First-principles data

r2SCAN predicts that B4 Ti1 V1 [No. 191] has a calculated band gap Eg of 0.0 eV.

AMSET without the carriers' screening of phonons (r2SCAN's bands fitted to HSE06's, with spin-orbit coupling) gives Ag2ZnSiS4 [Pc] a relative contribution of polar optical phonons to hole scattering in the pure crystal at 600 K of 93 %, a thermoelectric power factor (PF) anisotropy ratio, best/worst axis, with hole doping optimized for the best axis (AMSET, T = 600 K) of 1.4, a peak thermoelectric power factor (PF) for holes along the most favorable axis calculated with AMSET at 600 K of 4.8 μW/(cm K²), an electrical conductivity σ computed with AMSET for 10¹⁹ cm⁻³ hole doping at 600 K of 4 S/cm and an AMSET-calculated mobility at 600 K for a hole concentration of 10¹⁹ cm⁻³ of 3 cm² V⁻¹ s⁻¹.

G0W0@r2SCAN gives zircon-type ZrSiO4 (start: r²SCAN) a lowest direct r2SCAN+G0W0 bandgap of 7.64 eV and an energy difference between the lowest direct and fundamental quasiparticle gaps (G₀W₀, r²SCAN starting point) of 0.29 eV.

vdW-DF3-opt2 predicts that Ga1 S4 Sb1 [No. 10] has a mass per unit volume of 4.20 g/cm³ and an energy relative to competing phases of 123 meV atom⁻¹.

HSE06+D3 gives Al1 As1 Cd1 Se1 [No. 160] a net spin moment of 0.0 μB per atom.

PBEsol predicts that the (114) surface of HfZrTi2Sb2 [I4mm] has a surface energy σ of 1.6 J/m^2.

r2SCAN+rVV10 predicts that Au4 Rb1 Sn4 [No. 137] has a net spin moment of 0.0 μB per atom.

r2SCAN gives O9 Ra1 Ta7 [No. 123] an E_form of -2.5 eV/atom.

Boltzmann equation in the hybrid HSE06, with Te's mass set to 28.1 predicts that Sc2SiTe [R-3m] (temperature: 300, mass of: Te, mass: 28.1) has a phonon ⟨Γ/ω⟩ at room temperature (HSE06, BTE, modified mass for one element) of 0.60 %, a relative coherence contribution to the lattice thermal conductivity at room temperature (BTE, HSE06, mass of one element modified) of 0.64 %, a proportion of heat-carrying phonon scattering due to 4-phonon interactions at room temperature (Peierls-Boltzmann equation, HSE06 hybrid functional, one element assigned a different mass) of 9.7 % and a 50% heat accumulation mean free path Λ50 at room temperature from the Boltzmann transport equation (HSE06, mass substitution on one element) of 28.5 nm.

Meep, on r2SCAN with the gap of HSE06 gives Sc2MoO6 [P321] a zone efficiency of a planar lens at 633 nm of 51.1 %.

HSE06, without spin-orbit coupling gives PbFCl-type neodymium oxychloride (remark: 4f levels left out) a calculated bandgap of the photodiode absorber of 6.06 eV.

r2SCAN+rVV10 gives a (001)-oriented surface of Ag2 Si1 Te4 Zn1 [No. 121] (remark: may be polar) a surface energy σ of 0.9 J/m^2.

r2SCAN predicts that a (010)-oriented surface of O4 Sc1 Y1 [No. 8] has a surface energy σ of 1.4 J/m^2.

r2SCAN predicts that a (001)-oriented surface of Co4 Ga1 Mn3 [No. 139] has a surface energy σ of 2.0 J/m^2.

r2SCAN+rVV10 predicts that Lu2 Pb1 S4 [No. 62] has a net spin moment of 0.0 μB per atom.

r2SCAN+rVV10 gives a (001)-oriented surface of Cd1 Cu2 Se2 Si1 Te2 [No. 42] (remark: may be polar) a surface energy σ of 1.0 J/m^2.

r2SCAN+U predicts that Rb2KFeF6 [Fm-3m] has a volume of 17 A^3/atom. Measurements on Rb2KFeF6 (Fm-3m) find a volume of 17.44 Å³/atom (293 K, diffraction).

HSE06 with spin-orbit coupling gives Bi1 Ge1 Te3 [No. 162] a signed inversion gap at the HSE06 level (positive if normal, negative if inverted) of 0.14 eV, a HSE06+SOC band gap of 0.14 eV and a topological gap (HSE06) of 0.00 eV.

Boltzmann equation in r2SCAN predicts that S2 Sc2 Se1 [No. 71] has a r2SCAN coherence fraction κC/(κP + κC) at room temperature of 1.46 %, a κph anisotropy ratio (max/min, 300 K, r2SCAN-BTE) of 1.73, a minimum over directions of the lattice thermal conductivity κl at room temperature from r2SCAN Boltzmann transport of 7.43 W/m·K, a mean fractional phonon linewidth ⟨Γ/ω⟩ at room temperature from r²SCAN of 1.4 % and a Tr(κL)/3 at room temperature from DFT (r2SCAN) and the Boltzmann transport equation of 9.99 W/m·K.

Boltzmann equation in the hybrid HSE06 predicts that As1 Cu1 Ge1 S1 [No. 160] has a fractional contribution of the wave-like channel to κph at room temperature (BTE, HSE06 force constants) of 0.75 %, a ratio of κL along the most conductive direction to that along the least conductive at room temperature (Boltzmann transport, HSE06) of 1.39, a smallest principal value of the HSE06 BTE lattice thermal conductivity tensor at room temperature of 9.37 W/m·K, a mean relative phonon linewidth at room temperature (BTE, HSE06) of 1.42 % and a κl,avg (HSE06, T = 300 K) of 11.78 W/m·K.

r2SCAN+rVV10 gives AgSn2Se3 [P-3m1] a bulk modulus of 65 GPa.

strained cells' levels (r2SCAN, without spin-orbit coupling) predicts that Cd1 Li2 S4 Sn1 [No. 31] has a hole deformation potential Ξh of 1.7 eV.

HSE06 gives Bi2 O7 Te2 [No. 12] a calculated direct gap Eg^dir of 4.15 eV, a calculated band gap including spin-orbit coupling of 3.43 eV, a mass per unit volume of 6.73 g/cm³ and an energy relative to competing phases of 34 meV atom⁻¹.

r2SCAN+U predicts that Mn1 Na1 O4 V1 [No. 62] has a shear modulus of elasticity of 36 GPa and a tensile modulus of 96 GPa.

r2SCAN gives CaAuP [P63/mmc] a mass per unit volume of 7.14 g/cm³, an energy relative to competing phases of -86 meV atom⁻¹, an E_coh of 3.98 eV/atom and a total density of states (TDOS) at EF of 0.05 per eV per atom.

time-dependent r2SCAN predicts that pyrochlore Ca2Ir2O7 has a main peak position of the TDDFT energy-loss function of 36.2 eV.

r2SCAN gives AgCd2AlS4 [Pmn21] (temperature: 300) a κL,c(300 K) from DFT (r2SCAN) + phonon BTE of 1.87 W/m·K.

the Bethe-Salpeter equation for an X-ray absorption spectrum (on r2SCAN's bands) predicts that rhombohedral LaAlO3 [R-3c] has a X-ray absorption cross section at the first maximum of the oxygen K edge from the Bethe–Salpeter equation of 1.02 Mb.

r2SCAN gives N5 Sc4 Zr1 [No. 87] a net spin moment of 0.0 μB per atom.

HSE06 gives Al12 Cd1 O19 [No. 194] a calculated band gap Eg of 3.8 eV.

r2SCAN predicts that a (10-4)-oriented surface of Ge1 K1 S4 Tb1 [No. 4] has a surface energy σ of 0.3 J/m^2.

r2SCAN predicts that Sc3Pt4In [Pmma] has an E_form of -1.2 eV/atom.